DFT results

RbNaMg2P2 in P4mm was studied in SG4 (remark: doubtful), where its static permittivity equals 13.2.
CaLaIr in I4mm (on the lattice of CaLaNi) was studied in DFT (PBEsol) (remark: doubtful), where its density of states within about 0.2 eV of the Fermi level equals 0.650 states/eV per atom and its mean Fermi velocity equals 2.200 10⁵ m/s.
ordered SnS0.4Se0.4Te0.2 in R3m (+2.4% biaxial strain in the (10-10) plane) was studied in HSE03 (remark: doubtful: the cells may differ in a second way, such as a distortion that only some of them made, so their differences needn't come from the stated change), where its energy relative to the unstrained cell equals 5.259 meV/atom.
Pb2GeSeTe2 in Imm2 (on the lattice of Pb2SnSeTe2) was studied in r2SCAN meta-GGA, where its mean distance to the nearest neighbour equals 2.967 Å and its mean distance from the Ge site to its 6 nearest neighbours equals 3.109 Å.
ordered Ba1.5Sr0.5CuO2Se in I4mm was studied in DFT-LDA, where its density of states within about 0.4 eV of the Fermi level equals 0.400 states/eV per atom.
Within r2SCAN meta-GGA, PtCaSiN in P4/nmm is found to have an energy of formation of -1.17 eV/atom.
rhombohedral lanthanum iron oxide (+2.4% biaxial strain in the (0001) plane) was studied in r2SCAN meta-GGA, where its largest spin moment on one atom equals 4.078 μB, its energy relative to the unstrained cell equals 14.96 meV/atom and its mean in-plane stress, positive in tension equals 8.173 GPa. Experiment gives unstrained LaFeO3 (orthorhombic perovskite, Pnma) an ordered moment of 4.6 μB (for Fe).
YScIn2N4 in R-3m was studied in DFT (PBEsol), where its calculated smallest direct gap equals 1.954 eV.